Calculated properties

| Compound | Space group | Theory | Remark | Result | measured |
|---|---|---|---|---|---|
| Sr₃BiN | No. 221 | r²SCAN+rVV10 | - | theoretical smallest direct band-gap energy E_g,dir 0.54 eV | optical gap = 0.89 eV (at an unstated temperature, by diffuse reflectance, on a powder) |
| PdTeSe | P-3m1 | linear response in PBEsol | - | electron-phonon mass enhancement parameter λ 0.50 | - |
| defect chalcopyrite mercury selenogallate | - | at 0 K, r²SCAN+rVV10 | - | largest component of the clamped Pockels tensor 6.30 pm/V; max. n³r^S 131.8 pm/V; maximum clamped electro-optic figure of merit n³r/ε (ε along the field) 10.64 pm/V | - |
| tritin tetraoxide | No. 14 | r²SCAN+rVV10 with independent particles and HSE06's gap, where absorption reaches 1 per μm | by direct transitions alone, 0.33 eV above the indirect gap | optical absorption edge taken at α = 1 μm⁻¹ 2.81 eV | - |
| LuAuTe₂ | No. 113 | HSE06 | - | theoretical smallest direct band-gap energy E_g,dir 0.89 eV | - |
| LiB3O5 | I-42d | r2SCAN | - | enthalpy of formation -2.58 eV per atom | LiB3O5 (orthorhombic, Pna21): formation enthalpy = -2335.9 kJ/mol (298 K) |
| LiCa₂Ag₂ | No. 71 | r2SCAN | - | ρ_ph(300 K) along the best-conducting direction (r2SCAN) 10.13 μΩ cm; r2SCAN electrical resistivity anisotropy ratio (max/min) 1.72; electrical resistivity due to phonon scattering at 77 K, calculated with Ziman's formula and the r2SCAN functional 2.49 μΩ cm; r2SCAN relative temperature coefficient of the electron-phonon resistivity, d(ln ρ)/dT, at 300 K 0.351 % per K; Drude relaxation time at 300 K (r2SCAN) 16.0 fs; Drude plasma frequency calculated with r2SCAN 4.96 eV | - |
| CsLuInAsTe₂ | No. 63 | r²SCAN+rVV10 | - | theoretical Kane energy E_P of the lowest direct interband transition 0.30 eV; theoretical absorption onset relative to the band gap 0.69 eV | - |
| calcite-type InBO3 | R-3c | r2SCAN | - | theoretical band gap E_g 3.58 eV | band gap = 5.4 eV (powder) |
| selenium disulphide | No. 164 | r²SCAN+D4 | - | total magnetic moment per atom 0.00 Bohr magnetons per atom | - |
| ordered Ga₀.₅Al₀.₅Br₂ | No. 121 | the Bethe-Salpeter equation (on r²SCAN's bands) | - | BSE binding energy of the lowest singlet exciton 0.689 eV; first bright exciton energy above S_1 0.000 meV; total oscillator strength density of the lowest-lying bright exciton 6.51 per nm³; oscillator strength f of the lowest-energy bright exciton, maximized over light polarization 9.8 per nm³; singlet–triplet exchange splitting of the lowest exciton 800.3 meV | - |
| Pb₆Bi | No. 166 | r²SCAN+rVV10 | - | theoretical band gap E_g 0.00 eV | - |
| Li₄PdPt | No. 191 | PBE | - | enthalpy of formation -0.46 eV per atom | - |
| Cr₂B₃ | No. 63 | PBEsol | - | total magnetic moment per atom 0.00 Bohr magnetons per atom | - |
| ordered Ge₀.₂₅Si₀.₇₅O₂ | No. 5 | r2SCAN | - | high-frequency dielectric constant ε_∞ 2.33; wavenumber of the lowest optical phonon at the Γ point 61 cm⁻¹; maximum phonon frequency ω_max at Γ (with NAC) 1228 cm⁻¹; average frequency of the IR-active modes 358 cm⁻¹ | - |
| YCCl | No. 12 | r²SCAN+rVV10 | - | current spin polarization (I_maj − I_min)/(I_maj + I_min) 0.0 %; rms Fermi velocity 7.04 10⁵ m/s; resistivity–MFP product 23.9 10⁻¹⁶ Ω m²; ρλ figure of merit along the optimum axis 12.8 10⁻¹⁶ Ω m²; maximum directional plasma frequency ω_p,max 5.49 eV; plasma frequency averaged over directions in the layer plane 4.80 eV | - |